LiGd2MgAl2 (C2/m) was studied in r²SCAN, where its mean atomic volume equals 22 A^3/atom.
Within r²SCAN+rVV10, Au1 Rb1 Te1 (Cmcm) is found to have a mean atomic volume of 37 A^3/atom. Measurements on Au1 Rb1 Te1 (P63/mmc) find a volume of 32.81 Å³/atom (diffraction).
F3 Hg1 Y1 (Pm-3m) was studied in GGA-PBE, where its mean atomic volume equals 18 A^3/atom.
Within r²SCAN+rVV10, LaCBr (C2/m) is found to have a mean atomic volume of 25 A^3/atom.
As1 La5 Sb3 (P63/mcm) was studied in r²SCAN, where its mean atomic volume equals 31 A^3/atom.
bromide of Millon's base (Hg2NBr) was studied in r²SCAN+D4, where its mean atomic volume equals 27 A^3/atom.
InAlTeO6 (P312) was studied in r²SCAN, where its mean atomic volume equals 11 A^3/atom.
Within r²SCAN, Si1 Y1 (Pnma) is found to have a mean atomic volume of 22 A^3/atom.
Cl1 P8 (C2/m) was studied in r²SCAN+rVV10, where its mean atomic volume equals 21 A^3/atom.
Cs3InCl6 (F-43m) was studied in r²SCAN, where its mean atomic volume equals 37 A^3/atom.
Bi3 Ca2 Cs3 Sr1 (Pmmn) was studied in r²SCAN+rVV10, where its mean atomic volume equals 46 A^3/atom.
F2 Mg1 (Fd-3m) was studied in r²SCAN, where its mean atomic volume equals 26 A^3/atom. When F2 Mg1 (P42/mnm) is measured, the volume is 10.88 Å³/atom (diffraction).
Within GGA-PBE, Cs2 I6 Sr1 (P4/mnc) is found to have a mean atomic volume of 63 A^3/atom.
Within r²SCAN+rVV10, As3 Cs1 Tc2 W1 (P21/m) is found to have a mean atomic volume of 25 A^3/atom.
Within r²SCAN+rVV10, F1 H2 Lu3 O3 (P3m1) is found to have a mean atomic volume of 12 A^3/atom.
Within r²SCAN+rVV10, Dy1 Na2 Sc1 Se4 (R-3m) is found to have a mean atomic volume of 24 A^3/atom.